Compound  Space group  System  experiment  Method  Remark  Result
Ga₂AlSb₃  No. 156  (112̄0)-oriented surface, film thickness 6.6 Å  -  DFT-PBE  doubtful: the gap is so narrow that the bands may be crossed or inverted  computed E_g (direct) 0.486 eV
CoNiCu  No. 12  -  -  DFT (LDA)  -  N(E) within ~0.2 eV of E_F 0.974 states/eV per atom; near-E_F spin polarization -63.33 %; max. atomic spin moment m_s 1.559 μ_B
HfTe₂ (hafnium ditelluride)  No. 164  neutral vacant Hf site, 27-site supercell  -  PBE+D3(BJ)  -  mean outward NN displacement Δr around the defect -0.018 Å; largest atomic shift in the host crystal 0.033 Å
Ni3Zn2O8  P63mc  P substituting for O (next to 3 Ni), 1 in 16  -  DFT-HSE06  doubtful: the moment doesn't fit the electron count, so bands are partly filled on this k-mesh  computed largest gap near E_F 1.027 eV; computed HOMO-LUMO gap 0.000 eV; total magnetic moment per cell 6 μ_B; max. atomic spin moment m_s 0.929 μ_B
beta-Ga2O3  C2/m  (100) surface, 12.1 Å film  electron affinity 4 eV (single crystal, (100) face, photoemission spectroscopy)  PW91  -  electron affinity 5.11 eV
AlN (aluminum nitride)  No. 216  (110)-oriented surface, film thickness 7.8 Å  AlN (F-43m): smallest direct gap 5.93 eV (film, spectroscopic ellipsometry)  RPBE  -  computed E_g (direct) 2.557 eV
Si₃CGe₂  No. 156  -  -  PET-OMat-S (machine-learned potential)  -  heat of formation 0.32 eV atom⁻¹
Nb₂CN  No. 44  (100)-oriented surface, film thickness 9.0 Å  -  PET-OMAD-S (machine-learned potential)  -  E_surf 2.82 J/m2